Within rev-vdW-DF2, a 2D sheet of NiMnSe2 (R3m) (4 layers) is found to have an average nearest-neighbor distance of 2.362 Å, a distance between the outermost atomic planes of 22.03 Å and an average spacing between neighboring layers of 6.237 Å. Within DFT (PBEsol), the (101) surface of Th3Ge2 (P4/mbm) (3.6 Å film) is found to have a density of electronic states g(E) within roughly 0.2 eV on either side of the Fermi level of 1.463 states/eV per atom. orthorhombic SnSrO3 (Pnma) was studied in DFT (PBE), where its atomic volume equals 13.8 Å³/atom. When SnSrO3 (Pnma) is measured, the volume is 13.07 Å³/atom (diffraction). Within DFT (PBE), WHf3O8 (Cmmm) is found to have an atomic volume of 12.4 Å³/atom. A 2D sheet of SnTaSe4 (P2/m) (1 layer) was studied in DFT (PBE) (remark: doubtful: it includes the strain energy of another functional's geometry), where its heat of formation equals -0.55 eV/atom. Within MACE-MPA-0 (machine-learned potential), the (010) surface of Zr4CN3 (C2/m) (8.0 Å film) is found to have a specific surface energy of 2.49 J/m^2. Zinc replacing boron in zincblende BN (3.7% Zn) was studied in DFT (PBE), where its cell parameter a equals 3.662 Å, its ⟨d⟩ from the doped site to its 4 NNs equals 1.823 Å and its volume change per atom equals 3.116 %. The neutral point defect Te_{Se} (site 5 of 5) in Cd6Se5Te (P3m1) (36-atom cell) was studied in DFT (PBEsol), where its average displacement of first-nearest-neighbor atoms away from the defect site equals 0.135 Å and its largest displacement of a host atom equals 0.142 Å. The (11-20) face of Si2CGe (P3m1) (5.1 Å film) was studied in DFT (PBEsol), where its specific surface energy equals 0.73 J/m^2. The (0001) face of InScO3 (R-3) (4.7 Å film) was studied in RPBE, where its calculated minimum direct energy gap equals 2.389 eV. The (11-20) face of AlGaNAs (P3m1) (3.6 Å film) was studied in DFT (PBEsol), where its calculated E_gap equals 2.25 eV. Within revPBE, the (110) face of AlCu2Au (Pmmm) (4.4 Å film) (remark: doubtful: it includes the strain energy of another functional's geometry) is found to have a specific surface energy of 0.69 J/m^2. AlGa3In2Sb6 (P3m1) was studied in r2SCAN meta-GGA, where its calculated E_gap (HOMO-LUMO) equals 0.035 eV. Within CHGNet 0.3.0 (machine-learned potential), ordered Si0.75Ge0.25C (P-43m) is found to have an atomic volume of 10.8 Å³/atom. The (010) face of GaAl2In3P3As3 (Cm) (6.1 Å film) was studied in PET-OMAD-S (machine-learned potential), where its specific surface energy equals 0.77 J/m^2. Within DFT (PBEsol), Fe3Au5 (P2/m) is found to have a density of electronic states g(E) within roughly 0.4 eV on either side of the Fermi level of 0.718 states/eV per atom, a spin polarization P close to the Fermi level of -61.93 % and a largest single-site spin moment (m_max) of 2.945 μB. Within PBE0, the neutral point defect Ta_{i} in ordered YTa0.5Nb0.5O4 (P2) (24-atom cell) (remark: doubtful: the k-mesh, or the interpolation on it, may be too coarse) is found to have a calculated largest eigenvalue gap in the neighborhood of the Fermi level of 2.957 eV, a calculated E_gap (HOMO-LUMO) of 0.000 eV, a net spin magnetization integrated over the cell of 0.500 μB and a largest single-site spin moment (m_max) of 0.200 μB. The point defect Sn_{Al} (12-fold site) in Al2Zn3Pt3 (Pm) (1 in 8) was studied in DFT (PBEsol), where its substitution energy E_sub equals 1.69 eV. Within SevenNet-0 (machine-learned potential), rhombohedral perovskite AlBiO3 is found to have a heat of formation of -2.12 eV/atom. Within optB86b-vdW, the (001) surface of Ru2Si (Pnma) (7.4 Å film) is found to have a vacuum work function of 4.84 eV. VCr2O4 (Fd-3m) was studied in TPSS, where its magnetization M equals 1.25 Bohr magnetons per atom. The (100) face of PdNi3 (Pmmn) (6.3 Å film) was studied in DFT (PBE), where its vacuum work function equals 5.08 eV. ordered KMg0.5Zn0.5F3 (Fm-3m) was studied in DFT (PBEsol) (remark: doubtful), where its hole effective mass (harmonic mean over directions) equals 4.566 m0. The (111) face of gamma-Ni (6.0 Å film) was studied in PW91, where its specific surface energy equals 1.89 J/m^2. As measured, Ni (Fm-3m) has a mean surface energy of 2.28 J/m² (solid-vapor surface). Within AM05, Hg substituting for In (site 2 of 2) in In2GaSb3 (P3m1) (1 in 8) (remark: doubtful: it includes the strain energy of another functional's geometry) is found to have a substitution energy E_sub of 0.53 eV. Within r²SCAN+rVV10, a 2D sheet of rucklidgeite (Bi2PbTe4) (2 layers) is found to have a hole effective mass (harmonic mean over directions) of 0.395 m0. Within PBEsol+D3(BJ), the point defect As_{Se} (site 2 of 3) in SnSSe (P3m1) (1 in 12) (remark: doubtful: the moment doesn't fit the electron count, so bands are partly filled on this k-mesh) is found to have a net spin magnetization integrated over the cell of 0.776 μB and a largest single-site spin moment (m_max) of 0.220 μB. Within DFT (PBE), the (010) face of ordered AlP0.2As0.6Sb0.2 (Imm2) (4.1 Å film) is found to have an IP of 5.02 eV. Ta substituting for Ti (site 1 of 2) in TiSi2C3 (P3m1) (1 in 8) was studied in DFT (PBEsol), where its cell parameter a equals 3.149 Å, its c-axis length equals 15.68 Å, its ⟨d⟩ from the doped site to its 4 NNs equals 2.022 Å and its volume change per atom equals 0.488 %. Within MACE-MPA-0 (machine-learned potential), Al3In3WO12 (R3) is found to have a G_VRH of 27.77 GPa, an aggregate Young's modulus Y (VRH) of 78.60 GPa, a highest zone-center phonon frequency of the computed cell of 846.0 cm⁻¹, a ΔE_mix vs. R-3 In6WO12 and R-3 Al6WO12 of 61.71 meV per atom, a ν_VRH of 0.415 and a polycrystalline P-wave velocity of 5.557 km/s. A slab cut parallel to the (001) plane of NiSi (about 8 Å thick, with Al for the outermost Si) was studied in DFT (PBE), where its vacuum work function equals 3.97 eV. Within PBE+D3(BJ), TiS3 (P2_1/m) is found to have a heat of formation of -1.14 eV/atom.